| crystal | space group | functional | remark | heat of formation [eV/atom] | experiment |
|---|---|---|---|---|---|
| Ti4W2C5Si | P3m1 | OFR2 | doubtful: it includes the strain energy of another functional's geometry | -0.31 | - |
| GaRh2Ti | I4/mmm | LAK | - | -0.93 | - |
| CdZn3Be2Se4Te2 | P1 | DFT (LDA) | doubtful: it includes the strain energy of another functional's geometry | -0.53 | - |
| ordered AlAs0.25Sb0.75 | R3m | DFT-PBEsol | - | -0.17 | - |
| LaInZnSn | Pmmm | PET-OMAD-S (machine-learned potential) | - | -0.46 | - |
| Ca4PBiBr2 | P2/m | DFT-r2SCAN | - | -1.66 | - |
| Zr3Ti3SiAs2 | P-62m | DFT-PBEsol | - | -1.03 | - |
| IrPt3 | Pmmm | DFT-HSE06 | doubtful: it includes the strain energy of another functional's geometry | 0.05 | - |
| AlNiPt2Co2 | P4mm | OFR2 | - | -0.24 | - |
| MgRbSbCl6 | P312 | r2SCAN+rVV10 | - | -1.73 | - |
| TlRbO | R3m | DFT-HSE06 | - | -0.81 | - |
| A15 V3Ge | Pm-3n | rSCAN | - | -0.38 | formation enthalpy -141.2 kJ/mol (cubic, 298 K) |
| IrGe | Pnma | MS-B86bl | doubtful: it includes the strain energy of another functional's geometry | -0.33 | formation enthalpy -66.2 kJ/mol (by direct synthesis calorimetry) |
| Hf2GeSiO8 | Cmm2 | DFT-PBEsol | - | -2.86 | - |
| AlAuSr2 | R3m | PET-OMat-S (machine-learned potential) | - | -0.48 | - |
| PbLi2GeSe2S2 | Fmm2 | PET-OMat-S (machine-learned potential) | - | -0.78 | - |